double perovskite tricalcium tungstate, under biaxial strain of +1.2% in the (100) plane by DFT (r2SCAN) -> volume 13.0 Å³ per atom; vs expt.: unstrained Ca3WO6 (P21/c): volume 12.91 Å³/atom (diffraction)
BaHBrCl (#6), pressurized to 2 GPa by SevenNet-l3i5 (machine-learned potential) -> volume 26.2 Å³ per atom
Zn4CdMgS6 (#156) by r²SCAN+D3(BJ) -> volume 20.7 Å³ per atom
CuTaGe (#194) by PET-OMat-S (machine-learned potential) -> volume 15.0 Å³ per atom
Cu2BeCl4 (#121), pressurized to 16 GPa by PBEsol+D3(BJ) -> volume 14.7 Å³ per atom
SnIrScMg (#216) by MACE-MPA-0 (machine-learned potential) -> volume 17.9 Å³ per atom
InSr2NaI2Br4 (#1), pressurized to 2 GPa by hybrid DFT (HSE06) -> volume 33.7 Å³ per atom
ordered Hf0.5Ti2.5In (#65) by PET-OMAD-S (machine-learned potential) -> volume 18.1 Å³ per atom
Zr3Lu (#123) by r²SCAN+SOC -> volume 24.6 Å³ per atom
HgZn4Te5 (R3m), +1.5% uniaxial strain along [1-100] by DFT-PBEsol -> volume 29.3 Å³ per atom
Al3InSc2N6 (#164), under biaxial strain of -0.8% in the (0001) plane by DFT (r2SCAN) -> volume 9.9 Å³ per atom
ordered Sn0.25Ge0.75 (#160), under biaxial strain of +1.5% in the (0001) plane by vdW-DF2 -> volume 30.7 Å³ per atom
Sc2N (#164) by DFT-PBEsol -> volume 15.8 Å³ per atom
ordered Mg0.5Cd0.5SiP2 (#82) by PET-OMat-S (machine-learned potential) -> volume 21.4 Å³ per atom
RuRh2Pt (I-4m2) by TM -> volume 14.0 Å³ per atom
ordered Mg0.5Zn0.5PtO3 (#146) by optB86b-vdW -> volume 10.7 Å³ per atom